monoclinic K₂ScSbS₄ (P2/m) was studied in HSE06, where its calculated Eg equals 2.12 eV.
rhombohedral InGaNAs (R3m) (-3% (0001) biaxial strain, out-of-plane dimension fixed) was studied in HSE06, where its energy difference ΔE with respect to the unstrained lattice equals 23.18 meV atom⁻¹ and its average in-plane stress (σxx + σyy)/2 (tensile > 0) equals -6.957 GPa.
Within r²SCAN+D3(BJ), La2SeF2Cl2 (R-3m) (+2.4% uniaxial strain along [1-100]) is found to have a volume per atom of 22.7 Å³ per atom.
BeSe2 (Pa-3) was studied in r2SCAN (remark: doubtful), where its εs equals 29.2.
Mg2Ge2P3Bi (C2) was studied in r2SCAN, where its heat of formation equals -0.25 eV/atom.
Within PBEsol, TiTaMo2O6 (R3) is found to have an average DOS within approximately ±0.2 eV of the Fermi level of 0.698 states/eV per atom.
Within PBEsol, monoclinic Mg₂ZnCdSe₄ (Cm) is found to have a harmonic average of the effective mass of holes over crystal directions of 0.365 m_e, a polycrystalline shear modulus in the Voigt-Reuss-Hill approximation of 17.30 GPa, a VRH Young's modulus of 46.73 GPa, a maximum zone-centre phonon frequency ω_max of the modelled cell of 293.2 1/cm, a formation energy referenced to the Cm phases of MgCdSe₂ and MgZnSe₂ of 5.401 meV atom⁻¹ and a Hill-averaged Poisson ratio of 0.350.
Within WC, magnesium metasilicate post-perovskite (Cmcm) (-1% uniaxial deformation along [010]) is found to have a calculated smallest valence-to-conduction band gap at the same k-point of 4.873 eV. Experiment gives unstrained MgSiO3 (enstatite, Pbca) a band gap of 8.8 eV (300 K, normal-incidence specular reflectance).
Within PBEsol+U, MnS (Cmc21) is found to have a net magnetization of 0.00 μB per atom.
Within optB86b-vdW, hexagonal Al₅Zn (P6̄m2) is found to have a volume per atom of 16.3 Å³ per atom.
Within r²SCAN+D3(BJ), tetragonal silicon disulfide (SiS₂) (P4₂/nmc) (remark: without LO-TO splitting) is found to have a highest phonon wavenumber at q = 0 (without LO–TO splitting) of 653 1/cm. Measurements on SiS2 (bulk chain structure of edge-sharing tetrahedra, Ibam) find a highest zone-centre phonon of 630 cm⁻¹ (Raman).
hexagonal CsScS₂ (P6₃/mmc) (at 6 GPa) was studied in r2SCAN, where its ΔV/V0 equals -9.233 %.
Within r2SCAN, monoclinic Li₂PbGeSe₃S (Cm) is found to have a volume per atom of 23.6 Å³ per atom.
CsCuS (Cmcm) (+2.4% uniaxial strain along [010]) was studied in PBEsol, where its εs equals 8.2.
rhombohedral BeMg₃STe₃ (R3m) was studied in PET-OMat-S (machine-learned potential) (remark: without LO-TO splitting), where its highest phonon wavenumber at q = 0 (without LO–TO splitting) equals 422 1/cm.
monoclinic Mg₂ZnAsClI₂ (Pm) was studied in LDA (remark: doubtful), where its harmonic average of the effective mass of holes over crystal directions equals 0.346 m_e.
Within r2SCAN, tetragonal Hf₄Zr (I4/m) is found to have a calculated Eg of 0.00 eV.
Within LDA, tetragonal Au₃PtGa₄ (P4/mmm) is found to have an average DOS within approximately ±0.2 eV of the Fermi level of 0.321 states/eV per atom.
Within PBEsol, orthorhombic FePtNi₂ (F222) is found to have a volume per atom of 11.9 Å³ per atom.
rhombohedral Cd₂HgBe₂Te₅ (R3m) was studied in vdW-DF-cx, where its calculated Eg equals 0.63 eV.
orthorhombic Sc₂Ni₂Si (Immm) ((001)-plane biaxial strain: -2.25%) was studied in HSE06, where its volume per atom equals 14.9 Å³ per atom.
trigonal MgZn₇O₈ (P3m1) ((0001)-plane biaxial strain: +3%) was studied in MACE-MPA-0 (machine-learned potential), where its energy difference ΔE with respect to the unstrained lattice equals 13.54 meV atom⁻¹ and its average in-plane stress (σxx + σyy)/2 (tensile > 0) equals 5.586 GPa.
Within PBEsol, rutile VO2 (P42/mnm) (at 2.5 GPa) (remark: without LO-TO splitting) is found to have a highest phonon wavenumber at q = 0 (without LO–TO splitting) of 710 1/cm. Measurements on VO2 (low-temperature phase, P21/c) at ambient pressure find a highest zone-centre phonon of 710 cm⁻¹ (infrared-active, E perpendicular to a_m, infrared spectroscopy).
orthorhombic NbRh₂Hg (Fmmm) was studied in PET-MAD-S 1.6 (machine-learned potential), where its volume per atom equals 16.0 Å³ per atom.